compound & space group & case & method & result & experiment \\
\hline
GeSiC2 & P-4m2 & +1.2% biaxial strain in the (001) plane & r²SCAN & unit cell dimension a 3.194 Å; length of lattice vector c 4.421 Å; mass density 4.592 g cm⁻³; average nearest-neighbor distance 1.925 Å; distance from silicon to the closest atom in its first coordination shell 1.907 Å; longest Si–X distance (X = first-shell neighbor) 1.907 Å & - \\
In$_4$NAs$_2$Sb & P3m1 & - & r²SCAN & unit cell dimension a 4.187 Å; length of lattice vector c 13.99 Å; mass density 5.826 g cm⁻³; average nearest-neighbor distance 2.496 Å & - \\
CaPtPb$_2$O$_6$ & Cmmm & uniaxially strained by +4.5% along [100] & r²SCAN & unit cell dimension a 7.907 Å; lattice constant b 10.52 Å; length of lattice vector c 3.451 Å; mass density 8.624 g cm⁻³; average nearest-neighbor distance 2.126 Å; distance from platinum to the closest atom in its first coordination shell 2.003 Å & - \\
InGa$_3$AlN$_5$ & R3m & -0.8% (0001) biaxial strain & HSE & unit cell dimension a 3.200 Å; length of lattice vector c 39.94 Å; mass density 5.920 g cm⁻³; average nearest-neighbor distance 1.938 Å; distance from gallium to the closest atom in its first coordination shell 1.916 Å; longest Ga–X distance (X = first-shell neighbor) 1.962 Å & - \\
ilmenite-type sodium niobate & - & -2% (0001) biaxial strain & r²SCAN & unit cell dimension a 5.235 Å; length of lattice vector c 15.75 Å; mass density 4.367 g cm⁻³; average nearest-neighbor distance 1.969 Å; distance from oxygen to the closest atom in its first coordination shell 1.881 Å; longest O–X distance (X = first-shell neighbor) 1.881 Å & unstrained NaNbO3 (R-3): a = 5.343, c = 15.649 Å (time-of-flight powder neutron diffraction); unstrained NaNbO3 (natroniobite): density = 4.4 g/cm³ (natural mineral, specific gravity) \\
MgZn$_2$O$_3$ & I$\bar{4}$m2 & -1.5% (110) biaxial strain & r²SCAN & unit cell dimension a 3.248 Å; length of lattice vector c 13.36 Å; mass density 4.790 g cm⁻³; average nearest-neighbor distance 1.965 Å; distance from magnesium to the closest atom in its first coordination shell 1.957 Å; longest Mg–X distance (X = first-shell neighbor) 1.957 Å & - \\
Sc3InN4 & P4/mmm & +1.5% uniaxial strain along [001] & r²SCAN & unit cell dimension a 3.202 Å; length of lattice vector c 9.275 Å; mass density 5.338 g cm⁻³; average nearest-neighbor distance 2.256 Å; distance from scandium to the closest atom in its first coordination shell 2.243 Å; longest Sc–X distance (X = first-shell neighbor) 2.357 Å & - \\
ScInO & R$\bar{3}$m & - & r²SCAN & unit cell dimension a 3.466 Å; length of lattice vector c 30.43 Å; mass density 5.531 g cm⁻³; average nearest-neighbor distance 2.395 Å & - \\
Ag$_3$TeSe$_3$Br & R3m & - & r²SCAN & unit cell dimension a 8.164 Å; length of lattice vector c 11.90 Å; mass density 5.569 g cm⁻³; average nearest-neighbor distance 2.604 Å; mean Ag–neighbor distance (4 nearest neighbors) 2.683 Å & - \\
Cu$_2$HfP$_2$ & P$\bar{3}$m1 & - & r²SCAN & unit cell dimension a 3.779 Å; length of lattice vector c 6.127 Å; mass density 8.054 g cm⁻³; average nearest-neighbor distance 2.369 Å & a = 3.799, c = 6.16 Å (powder) \\
D019 Ni$_3$Sn & - & +0.8% (0001) biaxial strain & r²SCAN & unit cell dimension a 5.287 Å; length of lattice vector c 4.183 Å; mass density 9.668 g cm⁻³; average nearest-neighbor distance 2.550 Å; distance from tin to the closest atom in its first coordination shell 2.631 Å; longest Sn–X distance (X = first-shell neighbor) 2.644 Å & unstrained Ni3Sn (hP8, P63/mmc): a = 5.29 Å \\
Hg$_3$SeTe$_2$ & I$\bar{4}$m2 & - & r²SCAN & unit cell dimension a 4.566 Å; length of lattice vector c 19.25 Å; mass density 7.742 g cm⁻³; average nearest-neighbor distance 2.772 Å; mean Hg–neighbor distance (4 nearest neighbors) 2.792 Å & - \\
Pt$_6$CdAg$_3$ & Pm & - & r²SCAN & unit cell dimension a 4.832 Å; lattice constant b 2.811 Å; length of lattice vector c 11.89 Å; mass density 16.67 g cm⁻³; average nearest-neighbor distance 2.794 Å; cell angle beta (conventional cell) 97.64 ° & - \\
ZrNi2Si2 & Fmmm & - & r²SCAN & unit cell dimension a 5.304 Å; lattice constant b 5.307 Å; length of lattice vector c 9.637 Å; mass density 6.484 g cm⁻³; average nearest-neighbor distance 2.381 Å; mean Zr–neighbor distance (16 nearest neighbors) 2.975 Å & - \\
Ba$_2$OTe & P4/nmm & - & r²SCAN & unit cell dimension a 5.072 Å; length of lattice vector c 10.06 Å; mass density 5.367 g cm⁻³; average nearest-neighbor distance 2.795 Å & a = 5.034, c = 9.944 Å (200 K, diffraction) \\
chalcopyrite MgGeSb$_2$ & - & under 1.5 GPa & HSE & unit cell dimension a 6.364 Å; length of lattice vector c 12.00 Å; mass density 4.653 g cm⁻³; average nearest-neighbor distance 2.666 Å; average distance from the Sb site to its 4 nearest neighbors 2.707 Å & - \\